DFT results

- LaB2C4 (Pmma): PBEsol, quasi-harmonic to first order PBEsol coefficient of linear thermal expansion (CLTE) at 300 K, averaged over the three axes 4.5 10⁻⁶/K, average linear thermal expansion coefficient from 300 to 1000 K calculated with PBEsol 5.7 10⁻⁶/K, average Grüneisen parameter at 300 K (PBEsol) 0.91, α_V B_T (300 K, PBEsol) 1.70 MPa/K
- Al2TlLiTe4 (I422): HSE06 calculated band-gap energy 2.35 eV
- LiNiZnSb (F-43m): r²SCAN density ρ 7.20 g/cm³, cohesive energy of the solid 2.80 eV atom⁻¹, total density of states (TDOS) at E_F 0.25 per eV per atom
- BaBC3N3 (R-3c): r²SCAN low-frequency dielectric constant 8.9
- YKI3 (P6_322): r2SCAN+rVV10 density ρ 3.86 g/cm³, energy above the convex hull of competing phases 83 meV atom⁻¹, cohesive energy of the solid 3.41 eV atom⁻¹, total density of states (TDOS) at E_F 0.35 per eV per atom
- monoclinic Ni3Ta: r²SCAN atomic volume 12.0 Å³/atom; vs experiment: Ni3Ta (Pmmn): volume 12.22 Å³/atom (diffraction)
- CaHgPb (P63mc): isotropic Eliashberg theory in PBEsol superconducting critical temperature T_c from the isotropic Eliashberg equations 0.0 K
- Ta2SrCs2O7 (P-1): r²SCAN atomic volume 21.9 Å³/atom